monoclinic Ba2YAg5S6 [C2/m], -0.5% biaxial strain in the (010) plane / GGA-PBEsol / E_strain: 0.393 meV per atom / average in-plane stress (tensile positive): -0.572 GPa
MoPt2-type WPt2, +1% biaxial strain in the (001) plane / PET-OMAD-S (machine-learned potential) / lowest zone-centre optic mode frequency (negative when imaginary): 103.7 cm-1
tetragonal ordered Sr0.25Ca0.75S [P4/mmm], +0.75% uniaxial strain along [110] / BEEF-vdW / lowest zone-centre optic mode frequency (negative when imaginary): 72.98 cm-1
rhombohedral ordered Hg0.4Zn0.6S [R3m], +2% uniaxial strain along [11-20] / HSE / atomic volume: 22.4 Å^3/atom
Cu5AgO2 [Cm] / GGA-PBEsol / formation energy from the elements: -0.17 eV/atom
Cd3Zn2Se3STe [Cm] / DFT-LDA / calculated Eg: 0.15 eV
cubic ZrTaRu2 [Fm-3m] / r²SCAN / density of electronic states g(E) within roughly 0.2 eV on either side of the Fermi level: 0.809 states/eV per atom / mean magnitude of the group velocity on the Fermi surface: 4.078 10⁵ m/s / direction-averaged Drude plasma frequency: 5.125 eV / bulk resistivity × MFP, directional mean: 10.09 10⁻¹⁶ Ω m²
monoclinic Cs3RbCu2P2 [Pm], -1.2% biaxial strain in the (100) plane / r²SCAN / calculated smallest direct gap: 1.175 eV
tetragonal Ag2CdSiTe4 [I-42m] / DFT-LDA (remark: doubtful: it includes the strain energy of another functional's geometry) / formation energy from the elements: -0.08 eV/atom
tetragonal MgSO4 [I-4], +0.5% uniaxial strain along [001] / B1WC / atomic volume: 17.6 Å^3/atom; vs experiment: unstrained MgSO4 (Pnma): volume 11.35 Å³/atom (diffraction)
trigonal Cd5ZnS6 [P3m1] / HSE / calculated Eg: 2.19 eV
orthorhombic Al2ZrO5 [Cmcm], +1% biaxial strain in the (001) plane, other dimensions held / GGA-PBEsol (remark: without LO-TO splitting) / top zone-centre optical mode: 819 cm-1
triclinic CaAlGa3O7 [P1], -1% uniaxial strain along [010] / r²SCAN (remark: without LO-TO splitting) / top zone-centre optical mode: 879 cm-1
monoclinic TaWIr10 [C2/m] / SevenNet-0 (machine-learned potential) / Hill-averaged shear modulus GH: 79.23 GPa / modulus of elasticity (Hill average): 219.9 GPa / Poisson's ratio (Voigt–Reuss–Hill average): 0.388 / longitudinal wave speed cL in a polycrystal: 4.516 km/s / aggregate shear-wave velocity VS: 1.933 km/s / Debye characteristic temperature from elastic data: 264.2 K
monoclinic Fr2K2BrCl3 [Pm] / rev-vdW-DF2 (remark: doubtful: it includes the strain energy of another functional's geometry) / ΔE_mix vs. R-3m FrKCl2 and R-3m FrKBr2: 3.415 meV per atom
hexagonal Cu3InSb [P-6m2] / r²SCAN+rVV10 / density of electronic states g(E) within roughly 0.2 eV on either side of the Fermi level: 0.363 states/eV per atom